Compound & Space group & lab value & Functional & Result \\
\hline
Ag₂ZnGeS₂Se₂ & Fmm2 & - & r²SCAN & density ρ 5.181 g/cm^3; average distance from each atom to its closest neighbor 2.368 Å; lattice parameter a 7.629 Å; lattice parameter b 7.876 Å; cell length c 12.28 Å; mean bond length between the Ag site and its 4 nearest neighbours 2.586 Å \\
Hf6GeAs2 & P3 & - & r²SCAN & density ρ 12.51 g/cm^3; average distance from each atom to its closest neighbor 2.748 Å; lattice parameter a 7.223 Å; cell length c 7.598 Å \\
Mg3Si2GeP6 & C2 & - & r²SCAN & density ρ 2.535 g/cm^3; average distance from each atom to its closest neighbor 2.340 Å; lattice parameter a 13.00 Å; lattice parameter b 5.344 Å; cell length c 7.979 Å; interaxial angle β in the conventional cell 113.7 degrees \\
MoNbRu₄Co₂ & Pmm2 & - & r²SCAN & density ρ 11.00 g/cm^3; average distance from each atom to its closest neighbor 2.639 Å; lattice parameter a 3.781 Å; lattice parameter b 3.792 Å; cell length c 7.490 Å; mean bond length between the Mo site and its 12 nearest neighbours 2.670 Å \\
Sr₂CuFeO₃Se & P4/nmm & a = 3.938, c = 15.971 Å (300 K, synchrotron powder X-ray diffraction) & GGA-PBEsol & density ρ 5.847 g/cm^3; average distance from each atom to its closest neighbor 2.208 Å; lattice parameter a 3.882 Å; cell length c 15.89 Å; mean first-shell distance at the Sr site 2.511 Å \\
MoCo₄Pt & F4̄3m & - & GGA-PBEsol & density ρ 12.56 g/cm^3; average distance from each atom to its closest neighbor 2.440 Å; lattice parameter a 6.532 Å; mean bond length between the Mo site and its 16 nearest neighbours 2.738 Å \\
Hf4C3N & Cmmm & - & r²SCAN & density ρ 12.99 g/cm^3; average distance from each atom to its closest neighbor 2.298 Å; lattice parameter a 6.514 Å; lattice parameter b 9.209 Å; cell length c 3.256 Å; mean bond length between the N site and its 6 nearest neighbours 2.311 Å \\
Re2Ag & Fmmm & - & r²SCAN & density ρ 16.83 g/cm^3; average distance from each atom to its closest neighbor 2.619 Å; lattice parameter a 2.884 Å; lattice parameter b 4.540 Å; cell length c 14.47 Å; mean bond length between the Re site and its 14 nearest neighbours 2.901 Å \\
Sr₂BiTaO₆ & Amm2 & - & r²SCAN & density ρ 4.732 g/cm^3; average distance from each atom to its closest neighbor 2.034 Å; lattice parameter a 7.748 Å; lattice parameter b 6.144 Å; cell length c 9.746 Å; mean bond length between the Sr site and its 11 nearest neighbours 3.239 Å \\
Ga₄SSeTe₄ & R3m & - & r²SCAN+rVV10 & density ρ 5.989 g/cm^3; average distance from each atom to its closest neighbor 2.676 Å; lattice parameter a 3.841 Å; cell length c 58.61 Å; mean bond length between the Ga site and its 6 nearest neighbours 2.741 Å \\
WRe₄Al & F4̄3m & - & GGA-PBEsol & density ρ 16.95 g/cm^3; average distance from each atom to its closest neighbor 2.683 Å; lattice parameter a 7.208 Å; mean bond length between the Re site and its 6 nearest neighbours 2.548 Å \\
Pd₃Pt₂Ni₃ & R3m & - & GGA-PBEsol & density ρ 13.78 g/cm^3; average distance from each atom to its closest neighbor 2.595 Å; lattice parameter a 2.690 Å; cell length c 51.12 Å; mean bond length between the Pd site and its 12 nearest neighbours 2.685 Å \\
Mn2V2O7 & C2/c & Mn2V2O7 (thortveitite type, C2/m): density = 3.79 g/cm³ (pycnometry) & r²SCAN & density ρ 3.602 g/cm^3; average distance from each atom to its closest neighbor 1.758 Å; lattice parameter a 7.420 Å; lattice parameter b 8.457 Å; cell length c 10.14 Å; interaxial angle β in the conventional cell 110.3 degrees \\
Cu₁₀Au₂In₃Bi & Pmmm & - & r²SCAN & density ρ 10.81 g/cm^3; average distance from each atom to its closest neighbor 2.708 Å; lattice parameter a 5.671 Å; lattice parameter b 5.781 Å; cell length c 7.415 Å; mean bond length between the Cu site and its 12 nearest neighbours 2.785 Å \\
TaIrGe & P4/nmm & - & r²SCAN & density ρ 12.99 g/cm^3; average distance from each atom to its closest neighbor 2.626 Å \\
SbS & P6₃/mmc & - & r²SCAN & density ρ 5.659 g/cm^3; average distance from each atom to its closest neighbor 2.887 Å; lattice parameter a 3.613 Å; cell length c 7.987 Å; mean bond length between the Sb site and its 6 nearest neighbours 2.887 Å \\